tetragonal Ta2Ir [I4/mmm, tetragonal], +1% uniaxial strain along [001]; DFT-LDA; density of states within about 0.2 eV of the Fermi level 0.934 states/eV per atom; mean Fermi velocity 3.838 10⁵ m/s
tetragonal In5SbAs4 [I4/mmm, tetragonal], at 0.5 GPa; r²SCAN; density of states within about 0.2 eV of the Fermi level 0.505 states/eV per atom
TaCo2Al [Fm-3m], -0.5% biaxial strain in the (001) plane; r²SCAN; density of states within about 0.2 eV of the Fermi level 0.202 states/eV per atom; mean Fermi velocity 4.845 10⁵ m/s; spin polarisation near the Fermi level 100 %; largest spin moment on one atom 1.161 μB; energy relative to the unstrained cell 0.786 meV/atom; mean in-plane stress, positive in tension -1.780 GPa [expt.: unstrained TaCo2Al (Fm-3m): ordered moment 0.75 μB (for Co)]
2H-NbS2 [P63/mmc], -0.75% uniaxial strain along [1-100]; rev-vdW-DF2; density of states within about 0.2 eV of the Fermi level 0.892 states/eV per atom; energy relative to the unstrained cell 0.576 meV/atom; uniaxial stress, positive in tension -1.208 GPa
Pd2ZrPb3 [Fmm2]; HSE; density of states within about 0.2 eV of the Fermi level 0.400 states/eV per atom; shear modulus (Hill average) 23.37 GPa; Young's modulus (Hill average) 64.42 GPa; Poisson's ratio (Hill average) 0.378; longitudinal speed of sound in a polycrystal 3.210 km/s; transverse speed of sound in a polycrystal 1.422 km/s
orthorhombic Zn2Al [Immm, orthorhombic]; OFR2; density of states within about 0.2 eV of the Fermi level 0.314 states/eV per atom
tetragonal RuCuAl4 [P4/mmm, tetragonal], +2.25% biaxial strain in the (001) plane; MS2; density of states within about 0.2 eV of the Fermi level 0.438 states/eV per atom
monoclinic Y2FeC2 [C2/m, monoclinic], spins ferromagnetic; r²SCAN; density of states within about 0.2 eV of the Fermi level 0.535 states/eV per atom; spin polarisation near the Fermi level -4.45 %; largest spin moment on one atom 1.299 μB
WMo6 [C2/m], +1.6% biaxial strain in the (001) plane; SG4; density of states within about 0.2 eV of the Fermi level 0.629 states/eV per atom
CrB2 [R-3m]; GGA-PBEsol; density of states within about 0.2 eV of the Fermi level 0.409 states/eV per atom
monoclinic Zr2CoPtSi2 [C2/m, monoclinic]; HSE; density of states within about 0.2 eV of the Fermi level 0.338 states/eV per atom; shear modulus (Hill average) 120.3 GPa; Young's modulus (Hill average) 299.4 GPa; Poisson's ratio (Hill average) 0.244; longitudinal speed of sound in a polycrystal 6.338 km/s; transverse speed of sound in a polycrystal 3.687 km/s
cubic TaC, -3.6% biaxial strain in the (111) plane, other dimensions held; AM05; density of states within about 0.2 eV of the Fermi level 0.287 states/eV per atom; mean Fermi velocity 10.09 10⁵ m/s
tetragonal VMn2Ge [P4/mmm, tetragonal]; TM; density of states within about 0.2 eV of the Fermi level 0.516 states/eV per atom; mean Fermi velocity 2.601 10⁵ m/s; spin polarisation near the Fermi level -90.01 %; largest spin moment on one atom 0.740 μB
Sc6Al2O [Fm-3m]; vdW-DF2; density of states within about 0.2 eV of the Fermi level 1.170 states/eV per atom; shear modulus (Hill average) 43.95 GPa; Young's modulus (Hill average) 110.6 GPa; elastic constant C11 119.6 GPa; elastic constant C12 54.49 GPa; elastic constant C44 53.76 GPa
orthorhombic SrRu2Ga5 [Immm, orthorhombic]; TASK; density of states within about 0.2 eV of the Fermi level 0.433 states/eV per atom
Rb4IrS4 [C2/m]; PBEsol+SOC (remark: not the ground state); density of states within about 0.2 eV of the Fermi level 0.549 states/eV per atom; largest spin moment on one atom 1.204 μB; largest orbital moment on one atom, in size 0.311 μB
monoclinic As2Te5 [C2/m, monoclinic]; r2SCAN+D3(BJ); density of states within about 0.2 eV of the Fermi level 0.095 states/eV per atom
tetragonal Ti2MnIr2PdIn2 [P-4m2, tetragonal], on the lattice of Ti2MnIr2PdAl2; GGA-PBEsol; density of states within about 0.2 eV of the Fermi level 0.323 states/eV per atom
TiPd2Ag4 [C2/m], at 10 GPa; MS1; density of states within about 0.2 eV of the Fermi level 0.432 states/eV per atom
trigonal Fe5Sn [P-3m1, trigonal], -1.5% biaxial strain in the (0001) plane; v2-sregTM; density of states within about 0.2 eV of the Fermi level 0.666 states/eV per atom; spin polarisation near the Fermi level -27.75 %; largest spin moment on one atom 2.442 μB
tetragonal AgCu2TiSe4 [I-42m, tetragonal], on the lattice of AgCu2SnSe4; GGA-PBEsol; density of states within about 0.2 eV of the Fermi level 0.808 states/eV per atom
trigonal Mn2Co3Ge [P-3m1, trigonal], at 6 GPa; rVV10; density of states within about 0.2 eV of the Fermi level 0.365 states/eV per atom; spin polarisation near the Fermi level 99.91 %; largest spin moment on one atom 2.885 μB
TiNb4C4 [I4/m], +1% uniaxial strain along [110]; r²SCAN; density of states within about 0.2 eV of the Fermi level 0.457 states/eV per atom; energy relative to the unstrained cell 1.467 meV/atom; uniaxial stress, positive in tension 3.765 GPa
hexagonal Ti3Co2Cu3 [P-62m, hexagonal]; BLYP; density of states within about 0.2 eV of the Fermi level 0.659 states/eV per atom
Sr2PtAl [R3m], +2.4% biaxial strain in the (0001) plane; DFT-LDA; density of states within about 0.2 eV of the Fermi level 0.832 states/eV per atom; mean Fermi velocity 4.203 10⁵ m/s
WCoNi2Ge2 [P4mm]; HSE; density of states within about 0.2 eV of the Fermi level 0.238 states/eV per atom; spin polarisation near the Fermi level -40.49 %; largest spin moment on one atom 2.237 μB
orthorhombic CuIn3Bi3 [Fmm2, orthorhombic]; DFT-LDA; density of states within about 0.2 eV of the Fermi level 0.428 states/eV per atom
1T-SiTe2; BEEF-vdW; density of states within about 0.2 eV of the Fermi level 0.486 states/eV per atom; mean Fermi velocity 5.030 10⁵ m/s
B2 RhIn, +1% biaxial strain in the (110) plane; r²SCAN; density of states within about 0.2 eV of the Fermi level 0.559 states/eV per atom; mean Fermi velocity 4.011 10⁵ m/s; energy relative to the unstrained cell 1.753 meV/atom; mean in-plane stress, positive in tension 2.030 GPa
Sr2IrCoSi2 [P-4m2]; optB88-vdW; density of states within about 0.2 eV of the Fermi level 0.558 states/eV per atom; shear modulus (Hill average) 34.24 GPa; Young's modulus (Hill average) 81.26 GPa; elastic constant C11 140.1 GPa; elastic constant C12 45.09 GPa; elastic constant C13 26.69 GPa
cubic TiRhCoGa [F-43m, cubic]; revTPSS (remark: not the ground state); density of states within about 0.2 eV of the Fermi level 0.387 states/eV per atom; mean Fermi velocity 3.222 10⁵ m/s; spin polarisation near the Fermi level 94.07 %; largest spin moment on one atom 0.956 μB
NiCo2Cu2Al [Imm2]; HSE; density of states within about 0.2 eV of the Fermi level 0.348 states/eV per atom; spin polarisation near the Fermi level -16.86 %; largest spin moment on one atom 2.174 μB